DFT results

With SCAN, we obtain for tetragonal Ti₃Fe₄Ga (space group P4/mmm, no. 123) (remark: doubtful) a mean density of states in a window of roughly ±0.2 eV centred on EF of 0.378 states/eV per atom. With r2SCAN meta-GGA, we obtain for monoclinic Au₅Bi (space group P2/m, no. 10) a calculated VBM–CBM gap of 0.00 eV. Calculations on TlFeSe2 (space group C2/m) (-3% uniaxial strain along [010]) with v2-sregTM (remark: not the ground state; doubtful) yield a mean density of states in a window of roughly ±0.2 eV centred on EF of 0.768 states/eV per atom. Calculations on β-Li3TaO4 (space group C2/c) (at 2.5 GPa) with HSE06 hybrid DFT yield a calculated Eg (direct) of 6.203 eV. When Li3TaO4 (C2/c) at ambient pressure is measured, the smallest direct gap is 4.85 eV (diffuse reflectance). With MGGAC, we obtain for tetragonal KAu₂P (space group I4̄2d, no. 122) (ε_biax = -1.5% in the (001) plane) a hole conductivity effective mass (directional harmonic mean) of 0.276 m₀. Calculations on rhombohedral Zr₄Ir₂Co (space group R3̄m, no. 166) (ε_biax = +1% in the (0001) plane) with PET-OMat-S (machine-learned potential) yield an average volume per atom of 19.4 Å³ per atom. Calculations on Y2Zn2Tl (space group P4/mbm) with r2SCAN meta-GGA yield a formation energy of -0.44 eV atom⁻¹. With HSE06 hybrid DFT, we obtain for tetragonal AlPd₂Cu (space group P4/mmm, no. 123) a C13 of 145.5 GPa, a C33 of 195.9 GPa, a C44 of 93.47 GPa, a Poisson's ratio (Hill) of 0.327, a vL (polycrystal) of 5.179 km/s and a polycrystalline shear wave velocity of 2.628 km/s. Calculations on trigonal CsScCdCl₆ (space group P312, no. 149) with HSE06 hybrid DFT yield a calculated VBM–CBM gap of 5.21 eV. Calculations on rhombohedral MgIn₂S₄ (space group R3̄m, no. 166) with DFT-LDA yield an average volume per atom of 23.0 Å³ per atom. As measured, MgIn2S4 (Fd-3m) has a volume of 21.80 Å³/atom (diffraction). Calculations on tetragonal CaSc₂Te₄ (space group I422, no. 97) (same cell size and shape as CaAl₂Te₄) with r2SCAN meta-GGA yield a C11 of 19.64 GPa, a C12 of 37.25 GPa, a C13 of 25.97 GPa, a C33 of 114.1 GPa and a C44 of -18.62 GPa. Calculations on chalcopyrite ZnGeAs2 (space group I-42d) with r2SCAN meta-GGA yield a formation energy of -0.23 eV atom⁻¹. Measurements on ZnGeAs2 (I-42d) find a formation enthalpy of -73.2 kJ/mol. Calculations on orthorhombic PtCd₄ (space group Ccce, no. 68) (same cell size and shape as PtSn₄) with rev-vdW-DF2 yield a mean density of states in a window of roughly ±0.2 eV centred on EF of 0.397 states/eV per atom. With HSE06 hybrid DFT, we obtain for hexagonal BaHgIn (space group P6₃/mmc, no. 194) (remark: doubtful: it includes the strain energy of another functional's geometry) a formation energy of -0.53 eV atom⁻¹. With HSE06 hybrid DFT, we obtain for hexagonal NiSe₂ (space group P6₃/mmc, no. 194) (remark: doubtful: it includes the strain energy of another functional's geometry) a ΔE relative to the pyrite structure of 71.76 meV/atom. Calculations on rhombohedral SrPtGe₂ (space group R3̄m, no. 166) with MACE-MPA-0 (machine-learned potential) yield an average volume per atom of 22.3 Å³ per atom. With DFT (PBEsol), we obtain for Sr2Mn2OSe2F2 (space group I4/mmm) (spins alternating (101) planes) an average volume per atom of 17.2 Å³ per atom. Calculations on tetragonal ordered SrZr₀.₅Ti₀.₅O₃ (space group P4/mmm, no. 123) (same cell size and shape as Ba₂ZrTiO₆) with G0W0+BSE yield a reflectivity at 589 nm of 15.22 % and a real refractive index (589 nm) of 2.280. Calculations on orthorhombic Rb₂CsNbO₄ (space group Aem2, no. 39) with vdW-DF2 yield a calculated VBM–CBM gap of 2.93 eV. Calculations on monoclinic K₇Ag₅Sb₄O₁₆ (space group P2, no. 3) with DFT (PBEsol) yield a formation energy of -1.23 eV atom⁻¹. Calculations on tetragonal Ba₃Bi₂O₇ (space group I4/mmm, no. 139) with DFT (PBEsol) yield a formation energy of -2.06 eV atom⁻¹. Calculations on tetragonal SbGaO₂Se (space group P4mm, no. 99) (ε_biax = -0.75% in the (001) plane) with vdW-DF-cx yield a calculated Eg (direct) of 1.662 eV. Calculations on tetragonal HfScIr₂ (space group P4₂/mmc, no. 131) with r2SCAN+rVV10 yield a mean density of states in a window of roughly ±0.4 eV centred on EF of 0.659 states/eV per atom and a total energy with respect to the Fm3̄m-ordered phase of 5.395 meV/atom. With r2SCAN meta-GGA, we obtain for orthorhombic Ru₃Ni (space group Pmm2, no. 25) (ε_biax = -1.5% in the (001) plane) a lattice constant a of 2.654 angstrom, a length of lattice vector b of 4.118 angstrom, a cell length c of 4.635 angstrom, a density ρ of 11.86 g cm⁻³, a mean NN distance of 2.556 angstrom and a minimum distance from Ni to its nearest neighbors of 2.538 angstrom.